| Formula | Space group | Case | Functional | Remark | Result | expt. |
|---|---|---|---|---|---|---|
| rutile-type CoF2 | - | - | DFT (PBEsol) | doubtful; without LO-TO splitting | top zone-centre optical mode 489 cm^-1 | - |
| 21R-SiC | R3m, #160 | - | Tersoff (force field) | - | V/N 10.4 Å3/atom | SiC (P3m1): volume 10.33 Å³/atom (diffraction) |
| ScNbO4 (scandium niobium oxide) | Cmmm, #65 | +3% strain along the [010] axis, no transverse cell relaxation | DFT (PBE) | - | total energy per atom referenced to zero strain 8.120 meV atom⁻¹; σ_uniaxial (tensile > 0) 6.962 GPa | - |
| monoclinic ZrO2 | - | - | DFT (PBEsol) | - | V/N 11.6 Å3/atom | volume 11.70 Å³/atom (diffraction) |
| Pb2SnTiO6 (lead tin titanium oxide) | Fm-3m, #225 | (001) in-plane biaxial strain of -2.25% | PBEsol+U | - | V/N 12.5 Å3/atom | - |
| Mn2Sb2Te5 | P-3m1, #164 | under +3% shear between [1-100] and [0001] | DFT-LDA | - | theoretical VBM–CBM gap 0.00 eV | - |
| ilmenite TiFeO3 | - | +3% biaxial strain in (0001), no Poisson relaxation | PET-OMat-S (machine-learned potential) | - | total energy per atom referenced to zero strain 24.28 meV atom⁻¹; mean in-plane stress (negative in compression) 11.15 GPa | - |
| LuNi3Si7 | R-3c | - | DFT (PBE) | - | largest local magnetic moment (spin contribution) 0.000 Bohr magnetons | - |
| intermetallic WMo | R-3m, #166 | - | DFT (PBEsol) | - | cell length a 2.972 angstrom; c-axis length 12.49 angstrom; mass density 14.59 g/cc; average nearest-neighbor distance 2.697 angstrom; shortest W–neighbor distance in the first coordination shell 2.697 angstrom; longest center-to-vertex distance in the W coordination polyhedron 2.972 angstrom | - |
| Cs2NaBiI6 (cesium sodium bismuth iodide) | P4/mmm, #123 | ordering with P4/mmm symmetry, 33% of pairs unlike | DFT (PBE) | - | total energy with respect to the Fm-3m-ordered phase 46.53 meV atom⁻¹ | - |
| MgGeN2 | P3m1, #156 | - | DFT (PBEsol) | doubtful | E_f -0.50 eV/atom | - |
| AgCu2Ge (silver copper germanide) | Pm, #6 | -1.5% [010] uniaxial strain | DFT (PBE) | doubtful | total energy per atom referenced to zero strain 0.736 meV atom⁻¹ | - |
| Ca2TiNbO6 (calcium titanium niobium oxide) | P4/mmm, #123 | - | DFT (PBE) | - | cell length a 3.958 angstrom; c-axis length 7.921 angstrom; mass density 4.240 g/cc; average nearest-neighbor distance 2.110 angstrom | - |
| intermetallic MgLiBi | P4/nmm, #129 | - | DFT (PBEsol) | - | density of electronic states g(E) within roughly 0.2 eV on either side of the Fermi level 0.215 states/eV per atom | - |
| LiBr2F | P4/mmm, #123 | - | PET-MAD-S 1.6 (machine-learned potential) | - | E_f -1.27 eV/atom | - |
| ZnAl2O4 spinel | Fd-3m | +2.25% uniaxial strain along [111] | r2SCAN meta-GGA | - | theoretical VBM–CBM gap 4.52 eV | - |
| Zr4HfS10 (zirconium hafnium sulfide) | Immm, #71 | - | r²SCAN+D3(BJ) | doubtful: the gap is so narrow that the bands may be crossed or inverted | theoretical E_g (direct) 0.106 eV | - |
| NbSSe | P-6m2, #187 | ordering with P-6m2 symmetry, 5% of pairs unlike | r2SCAN meta-GGA | doubtful: it includes the strain energy of another functional's geometry | total energy with respect to the P3m1-ordered phase 1.319 meV atom⁻¹ | - |
| EuZn2CSe | P3m1, #156 | (0001) in-plane biaxial strain of -2% | MACE-MPA-0 (machine-learned potential) | - | total energy per atom referenced to zero strain 5.669 meV atom⁻¹; mean in-plane stress (negative in compression) -2.611 GPa | - |
| Al2PSb | R3m, #160 | - | HSE06+D3(BJ) | - | theoretical E_g (direct) 1.017 eV | - |
| intermetallic RuIr2Co3 | P3m1, #156 | - | DFT (PBE) | - | E_f 0.08 eV/atom | - |
| Al4Sb3Bi | Cm, #8 | in the Ga4Sb3Bi lattice | DFT (PBEsol) | - | theoretical VBM–CBM gap 0.73 eV | - |
| Re2Te3S | - | sheet | DFT (PBEsol) | - | E_f -0.07 eV/atom | - |
| CdSiN2 | Cm, #8 | - | DFT (PBEsol) | - | mass density 5.792 g/cc; average nearest-neighbor distance 1.833 angstrom; cell length a 5.401 angstrom; lattice parameter b 3.118 angstrom; c-axis length 5.738 angstrom; angle between the a and c axes of the conventional cell 90.00 deg | - |
| PbGeBiAs | R3m, #160 | - | r2SCAN meta-GGA | doubtful: it includes the strain energy of another functional's geometry | E_f 0.05 eV/atom | - |
| InGaSe2 (indium gallium selenide) | - | 2D sheet, strained +4.8% along both in-plane axes | WC | - | total energy per atom referenced to zero strain 33.08 meV atom⁻¹; average in-plane stress σ_2D (+ tensile, − compressive) 2.984 N/m | - |
| BaCaTi2O6 (barium calcium titanium oxide) | P4/mmm, #123 | +1.6% strain along the [110] axis, no transverse cell relaxation | r2SCAN meta-GGA | - | electron effective mass m* 0.63 m₀ | - |
| antiperovskite Cr3GaN | - | -3.6% biaxial strain in (001), no Poisson relaxation | DFT (PBE) | - | theoretical VBM–CBM gap 0.00 eV | - |
| GaSc3N4 | P-6m2 | - | revPBE | - | V/N 13.3 Å3/atom | - |
| HfW2ZrN2 (hafnium tungsten zirconium nitride) | P4mm, #99 | - | DFT-LDA | - | mass density 14.17 g/cc; average nearest-neighbor distance 2.173 angstrom; cell length a 3.111 angstrom; c-axis length 8.056 angstrom; d_avg (Zr site to first-shell neighbours) 2.230 angstrom | - |
| HfTi3Si3Ge | Pm, #6 | +2% strain along the [001] axis, no transverse cell relaxation | DFT (PBE) | - | theoretical VBM–CBM gap 0.00 eV | - |
| Sn3N4 | P31c | - | SevenNet-l3i5 (machine-learned potential) | - | V/N 17.5 Å3/atom | - |